Computed values

Q: What does HISS give for Ag1 Au5 Sn2 (I4/mmm)?
A: The near-Fermi-level density of states (DOS, window half-width ≈ 0.2 eV) is 0.297 states/eV per atom.

Task: estimate the r2SCAN+SOC result for I6 In1 Na2 Sc1 (R3) (remark: doubtful).
Answer: directionally averaged hole effective mass (harmonic mean) 1.296 m0

Task: estimate the DFT (r2SCAN) result for Fe1 Mn2 Sn1 (F-43m).
Answer: near-Fermi-level density of states (DOS, window half-width ≈ 0.2 eV) 1.106 states/eV per atom, avg. Fermi velocity vF 2.557 10⁵ m/s, spin polarisation in the vicinity of the Fermi level -64.29 % and largest atomic spin magnetic moment 3.673 μ_B

Task: estimate the PET-MAD-S 1.6 (machine-learned potential) result for Ba1 Sc2 Se5 Zn1 (I4/mcm) (remark: without LO-TO splitting).
Answer: top zone-centre optical mode 283 cm^-1

Task: estimate the DFT (PBEsol) result for Cd4 S3 Se2 Sr1 (Immm) (remark: doubtful: the gap is so narrow that the bands may be inverted).
Answer: electron effective mass m* 0.35 m0

Q: What does HSE12s give for C1 Si6 Sn3 (Imm2) (+3% biaxial strain in the (001) plane)?
A: The calculated bandgap energy is 0.0 eV.

Task: estimate the GAM result for SrGa2O4 (P21).
Answer: cell volume per atom 15 A^3/atom
Experimentally, SrGa2O4 (P21/c) has a volume of 14.42 Å³/atom (diffraction).

Q: What does PET-OMAD-S (machine-learned potential) give for Hf1 O8 Sr6 (Fm-3m)?
A: The vL (polycrystal) is 5.643 km/s, the polycrystalline shear wave velocity is 3.328 km/s and the θD^el is 427.1 K.